Simulation summary

When La$_4$Ti$_3$O$_{12}$ in R$\bar{3}$ ([11$\bar{2}$0]–[1$\bar{1}$00] shear strain: +3.6%) is calculated with r2SCAN, the theoretical smallest valence-to-conduction band gap at the same k-point is 3.332 eV. Experiment gives unstrained La4Ti3O12 (R-3) a band gap of 3.95 eV (powder, diffuse reflectance onset).
When NaCd4Bi3 in P4/mmm is calculated with PBEsol (remark: without LO-TO splitting), the highest-frequency Γ mode without LO–TO splitting is 114 cm⁻¹.
When Pb$_2$ZrO$_2$Se$_2$ in I4/mmm (+1% strain applied along the [110] axis) is calculated with HSE06, the length of lattice vector a is 4.212 Å, the unit-cell edge length c is 16.19 Å, the calculated density is 8.044 g/cm3, the mean distance to the closest neighbouring atom is 2.557 Å, the distance from lead to the closest atom in its first coordination shell is 3.021 Å and the largest Pb–ligand distance in the first coordination shell is 3.158 Å.
We ran evGW0@r2SCAN on MgPb3Se4 in P-43m and found that its theoretical smallest valence-to-conduction band gap at the same k-point is 1.612 eV.
When Hf$_2$SnGeO$_8$ in Cmmm is calculated with r2SCAN, the directional harmonic mean hole mass ⟨1/m$_h$*⟩⁻¹ is 1.738 m_0, the isotropic shear modulus μ (Hill approximation) is 115.4 GPa, the Young's modulus (Voigt–Reuss–Hill average) is 296.5 GPa, the Hill-averaged Poisson ratio is 0.285 and the longitudinal sound speed in the polycrystalline material is 6.887 km s⁻¹.
We ran GW (G0W0@PBEsol) on Ga$_6$PAs$_5$ in C2 (+2% strain applied along the [100] axis) and found that its theoretical smallest valence-to-conduction band gap at the same k-point is 1.270 eV.
When Pb$_7$Se$_3$Te$_4$ in R$\bar{3}$m (-1.6% strain applied along the [0001] axis) is calculated with PBEsol, the average electron effective mass is 0.12 m_0.
We ran PBEsol+D3(BJ) on MgHgZnCdS$_4$ in Cm (remark: doubtful: it includes the strain energy of another functional's geometry) and found that its enthalpy of formation is -0.84 eV/atom.
When MgGeN$_2$ in Cm is calculated with r2SCAN, the K$_0$ is 162 GPa.
We ran PBEsol on Ga$_2$AlPAs$_2$ in Imm2 (-3% biaxial (010) strain at constant perpendicular cell length) (remark: without LO-TO splitting) and found that its highest-frequency Γ mode without LO–TO splitting is 450 cm⁻¹.
When CSe$_2$ in R$\bar{3}$c is calculated with HSE06+D3, the theoretical smallest valence-to-conduction band gap at the same k-point is 3.395 eV.
When CrFe$_5$Zn$_2$ in I4/mmm is calculated with PBEsol (remark: doubtful), the K$_0$ is 196 GPa.
We ran DD-RSH-CAM on Rb$_2$TeCl$_4$Br$_2$ in I4/mmm and found that its theoretical smallest valence-to-conduction band gap at the same k-point is 4.486 eV.
We ran MACE-MPA-0 (machine-learned potential) on Ge4 Ir1 Ni4 Pd1 Si2 in I4mm, no. 107 (biaxially strained by +2.4% in the (100) plane) and found that its mean atomic volume is 14.3 A^3/atom.
We ran WC on Mg$_2$HfGeO$_6$ in R3 (remark: doubtful) and found that its directional harmonic mean hole mass ⟨1/m$_h$*⟩⁻¹ is 1.669 m_0.
When a 2D form of CdI$_2$ is calculated with PBEsol, the directional harmonic mean hole mass ⟨1/m$_h$*⟩⁻¹ is 0.721 m_0.